Calculated properties

- monoclinic MoO₅Re (space group Cc), -1% biaxial strain in the (100) plane: MACE-MPA-0 (machine-learned potential) average volume per atom 12.0 Å³ per atom
- rhombohedral NiPd (space group R3̄m), on the lattice of NiCu: r2SCAN meta-GGA magnetic moment 0.52 μ_B/atom
- monoclinic HfPtS₄ (space group P2/m), +1.6% uniaxial strain along [001]: LDA (VWN) computed energy band gap 0.53 eV
- cubic O₃VY (space group Pm3̄m): PBE+U (remark: not the ground state) magnetic moment 0.40 μ_B/atom
- orthorhombic Ge₂Si₂TaTi (space group F222): GGA-PBE (remark: doubtful: it includes the strain energy of another functional's geometry) formation energy from the elements -0.38 eV atom⁻¹
- cubic O₄SiZr (space group F4̄3m): GGA-PBEsol (remark: without LO-TO splitting) top zone-centre optical mode 1049 cm⁻¹; vs measured: O4SiZr (zircon, tetragonal, I41/amd): highest zone-centre phonon = 1008 cm⁻¹ (Raman spectroscopy)
- ScPb2NbO6 (space group Amm2), -2% biaxial strain in the (001) plane: GGA-PBEsol (remark: without LO-TO splitting) top zone-centre optical mode 777 cm⁻¹
- tetragonal O₆PbSn₂Sr (space group P4/mmm): MACE-MPA-0 (machine-learned potential) polycrystalline shear modulus in the Voigt-Reuss-Hill approximation 81.79 GPa, E_Hill 205.5 GPa, elastic tensor component C11 260.8 GPa, elastic tensor component C12 80.31 GPa, elastic tensor component C13 80.13 GPa, elastic tensor component C33 262.9 GPa
- monoclinic AgAsHgS₃ (space group Cc), +1.6% biaxial strain in the (010) plane: GGA-PBE computed Eg (direct) 1.352 eV; vs measured: unstrained AgAsHgS3 (Cc): band gap = 1.9 eV (powder)
- monoclinic GeHfIn₂O₇ (space group Cm): HSEsol computed Eg (direct) 3.900 eV
- AgCrS2 (space group C2/m), -1.2% biaxial strain in the (001) plane: GGA-PBEsol average volume per atom 17.8 Å³ per atom; vs measured: unstrained AgCrS2 (R3m): volume = 17.93 Å³/atom (4 K, diffraction)
- rhombohedral Al₂O₃ (space group R3̄), -3% biaxial strain in the (0001) plane: GW (G0W0@PBE) computed Eg (direct) 8.961 eV; vs measured: unstrained Al2O3 (α, R-3c): band gap = 8.8 eV (direct)
- tetragonal BiMgRb (space group P4/nmm): PBE0 computed Eg (direct) 1.567 eV
- orthorhombic GeO₄Sn (space group Cmmm), +1.5% uniaxial strain along [010], other dimensions held: rigid-ion Morse (force field) lowest Γ-point phonon frequency excluding acoustic modes (imaginary reported as negative) 155.7 cm⁻¹
- C15 ZrMo2 (space group Fd-3m), +0.8% uniaxial strain along [110]: GGA-PBEsol computed energy band gap 0.00 eV; vs measured: unstrained ZrMo2 (Laves, Fd-3m): band gap = 0 eV (a metal, no gap)
- monoclinic Cr₂N₈Ta₅W (space group C2/m), spins ferromagnetic: r2SCAN meta-GGA (remark: doubtful) average volume per atom 10.2 Å³ per atom
- hexagonal CaCdGeP₂ (space group P6₃mc): GGA-PBE polycrystalline shear modulus in the Voigt-Reuss-Hill approximation 25.73 GPa, E_Hill 65.94 GPa, elastic tensor component C11 92.93 GPa, elastic tensor component C12 30.02 GPa, elastic tensor component C13 31.41 GPa, elastic tensor component C33 81.53 GPa
- Nb₂SeTe₃, free-standing 2D crystal, -0.8% uniaxial strain along a shortest lattice vector: GGA-PBEsol lattice constant a 3.513 Å, b-axis lattice constant 6.220 Å, average nearest-neighbor distance ⟨dNN⟩ 2.667 Å, thickness between the outermost atoms 3.779 Å, shortest Se–neighbor distance in the first coordination shell 2.556 Å, distance from selenium to the furthest atom in its first coordination sphere 2.560 Å
- trigonal Al₃Ga₂InN₆ (space group P3m1): HSE06@PBE computed energy band gap 2.19 eV
- hexagonal HgZn (space group P6̄m2): GGA-PBE (remark: without LO-TO splitting) top zone-centre optical mode 151 cm⁻¹
- cubic K₈S₃Se (space group Pm3̄m): MACE-MPA-0+D3(BJ) (machine-learned potential) formation energy from the elements -1.17 eV atom⁻¹
- rhombohedral Ga₂MgSb₂ (space group R3̄m): r2SCAN meta-GGA (remark: doubtful: it includes the strain energy of another functional's geometry) formation energy from the elements -0.19 eV atom⁻¹
- orthorhombic Sb₂Zr (space group Fddd), -0.75% biaxial strain in the (100) plane: GGA-PBE (remark: doubtful) E(ε) − E(0) 1.396 meV atom⁻¹
- tetragonal Ca₂O₆SnTi (space group P4/mmm), on the lattice of Pb2TiSnO6: SCAN (remark: doubtful) me* 0.72 mₑ
- LaScY2O6 (space group R3): r²SCAN+rVV10 computed energy band gap 4.71 eV
- monoclinic Ge₃N₈Si₂Sn (space group Pm): PBE+D3 (remark: doubtful) hole effective mass (harmonic mean over directions) 1.480 mₑ
- trigonal MoNbS₈W₂ (space group P3m1), -0.8% biaxial strain in the (0001) plane: PBE+D3(BJ) E(ε) − E(0) 2.149 meV atom⁻¹, mean in-plane stress σ∥ (positive = tensile) -2.307 GPa
- calcite-type BO₃Sc, +2.4% shear strain between [0001] and [1-100]: vdW-DF-cx (remark: doubtful) me* 1.37 mₑ
- YPb2TaO6 (space group P4/mmm), at 12 GPa: HSE06@PBE computed Eg (direct) 3.159 eV
- orthorhombic Pb₃Sb (space group Pmmm): r2SCAN meta-GGA average volume per atom 30.6 Å³ per atom
- S₂W, free-standing 2D crystal, +1.5% biaxial strain in its plane: SCAN E(ε) − E(0) 7.192 meV atom⁻¹, average in-plane stress (tensile positive) 2.685 N/m
- stannite Ag₂CdS₄Sn: PBEsol+D3 computed energy band gap 0.24 eV